Simulation summary

When LiBaAgS$_2$ (#119) is calculated with r2SCAN+rVV10, the ΔH$_f$ is -1.4 eV per atom.
When Na$_2$CrO$_3$ (#15) is calculated with r2SCAN+U, the ΔH$_f$ is -2.1 eV per atom.
We ran DFT (r2SCAN) on CsMnSeS (#71) and found that its ΔH$_f$ is -1.1 eV per atom.
When potassium hexafluorophosphate (#166) is calculated with r2SCAN0, the ΔH$_f$ is -3.1 eV per atom. In the lab, KPF6 (phase not stated) shows a formation enthalpy of -2350.6 kJ/mol, or -3.0453 eV/atom.
We ran DFT-PBE on Sc$_2$AgAl (#225) and found that its ΔH$_f$ is -0.4 eV per atom.
When YMg2Rh3 (P-3m1) is calculated with DFT (r2SCAN), the ΔH$_f$ is -0.6 eV per atom.
When gadolinium monobismuthide (#225) is calculated with r2SCAN+rVV10, the ΔH$_f$ is -1.1 eV per atom.
When EuRe$_2$B$_6$ (#65) is calculated with DFT-PBE, the ΔH$_f$ is -0.3 eV per atom.
When ZnFe$_5$O$_8$ (#216) is calculated with r2SCAN+U, the ΔH$_f$ is -1.7 eV per atom.
We ran r2SCAN+rVV10 on ordered Na$_2$ZnSn$_{0.5}$Ge$_{0.5}$ (#59) and found that its ΔH$_f$ is -0.2 eV per atom.
We ran r2SCAN+rVV10 on Zn2AsI (I-42d) and found that its ΔH$_f$ is -0.4 eV per atom.
When ZnZrF6 (Fm-3m) is calculated with hybrid DFT (HSE06), the ΔH$_f$ is -3.4 eV per atom.
We ran DFT-PBE on HfTaOs$_2$ (#225) and found that its ΔH$_f$ is -0.4 eV per atom.
When K2Na2Au3 (P6/mmm) is calculated with DFT-PBE, the ΔH$_f$ is -0.2 eV per atom.
We ran r2SCAN+rVV10 on cuprous phosphate (#121) (non-spin-polarized) and found that its ΔH$_f$ is -1.2 eV per atom.
We ran r2SCAN+D4 on 2H-molybdenum(IV) telluride and found that its ΔH$_f$ is -0.3 eV per atom. In experiments on MoTe2 (P21/m), the formation enthalpy is -84 kJ/mol, or -0.2902 eV/atom (powder, 298.15 K, quoted from O'Hare and Hope).
When Ba$_3$HfRe$_2$O$_9$ (#123) is calculated with DFT (r2SCAN), the ΔH$_f$ is -2.7 eV per atom.
When TiVF$_6$ (#14) is calculated with r2SCAN+U, the ΔH$_f$ is -3.4 eV per atom.
When Cs$_5$Fe$_2$O$_6$ (#12) is calculated with r2SCAN+rVV10, the ΔH$_f$ is -1.6 eV per atom.
When Ba3PbN (Pm-3m) (no spin) is calculated with DFT-PBE, the ΔH$_f$ is -0.5 eV per atom.
We ran r2SCAN+rVV10 on GaAsO$_3$ (#163) and found that its ΔH$_f$ is -1.7 eV per atom.
We ran DFT-PBE on CsLuS2 (R-3m) and found that its ΔH$_f$ is -1.8 eV per atom.
When potassium antimony hexafluoride (#148) is calculated with DFT (r2SCAN), the ΔH$_f$ is -2.8 eV per atom.
When silicon(IV) oxide (#113) is calculated with DFT (r2SCAN), the ΔH$_f$ is -3.0 eV per atom. Experimentally, SiO2 (cristobalite) has a formation enthalpy of -909.5 kJ/mol (298 K).